Simulation summary

Within HSEsol, AgBr2 [I-4] is found to have a mean atomic volume of 32.3 Å3/atom.
BeNbB [P6_3/mmc] was studied in GGA-PBE, where its mean atomic volume equals 10.1 Å3/atom.
RbLiCd3S4 [Cm] was studied in r²SCAN, where its mean atomic volume equals 24.8 Å3/atom.
Pb4SeBr6 [Imm2] was studied in r²SCAN, where its mean atomic volume equals 31.7 Å3/atom.
Within r²SCAN, NbTaNa2O6 [R3] is found to have a mean atomic volume of 12.8 Å3/atom.
Fe3La4O12 [P-1] was studied in r2SCAN+U, where its mean atomic volume equals 12.6 Å3/atom.
Ba2AsBr [R-3m] was studied in GGA-PBE, where its mean atomic volume equals 39.5 Å3/atom.
Within r2SCAN+rVV10, PdHgCl4 [P-42_1m] is found to have a mean atomic volume of 25.9 Å3/atom.
SrAu2Cd2 [I4/mmm] was studied in r²SCAN, where its mean atomic volume equals 24.3 Å3/atom.
ScTi3S6 [C2/m] was studied in r²SCAN, where its mean atomic volume equals 18.8 Å3/atom.
Within HSE, ScLiRb2F6 [Fm-3m] is found to have a mean atomic volume of 14.8 Å3/atom.
Na2RbCsO2 [P4/nmm] was studied in r²SCAN, where its mean atomic volume equals 19.3 Å3/atom.
Pb2ZnWO6 [Pmn21] was studied in r²SCAN, where its mean atomic volume equals 13.9 Å3/atom.
When KNbSe2 (P63/mmc) is measured, the volume is 22.34 Å³/atom (diffraction). Within r²SCAN, KNbSe2 [P63/mmc] is found to have a mean atomic volume of 22.9 Å3/atom.
Within r2SCAN+rVV10, Pd3Mn2TiSb3 [Imm2] is found to have a mean atomic volume of 19.7 Å3/atom.
Al3LiO2N2 [P-3m1] was studied in r²SCAN, where its mean atomic volume equals 9.6 Å3/atom.
CrV3O4 [Fmm2] was studied in r2SCAN+rVV10, where its mean atomic volume equals 9.8 Å3/atom.
Experimentally, BaN2 (C2/c) has a volume of 18.37 Å³/atom (295 K, diffraction). BaN2 [I4/mmm] was studied in r2SCAN+rVV10, where its mean atomic volume equals 18.1 Å3/atom.
NiSr2LiO4 [I4/mmm] was studied in r2SCAN+U, where its mean atomic volume equals 13.2 Å3/atom.
VLi3S4 [P-43m] was studied in GGA-PBE, where its mean atomic volume equals 26.6 Å3/atom.
In experiments on Au3Tm (Pmmn), the volume is 18.83 Å³/atom (diffraction). Within GGA-PBE, Au3Tm [P6_3/mmc] is found to have a mean atomic volume of 19.8 Å3/atom.
In experiments on As2Se3 (P21/c), the volume is 25.62 Å³/atom (diffraction). Within rev-vdW-DF2, As2Se3 [C2] is found to have a mean atomic volume of 25.8 Å3/atom.
Within r²SCAN, KYMn2O6 [Cmmm] is found to have a mean atomic volume of 10.5 Å3/atom.
Within r²SCAN, AlPbLiF6 [P6_322] is found to have a mean atomic volume of 13.0 Å3/atom.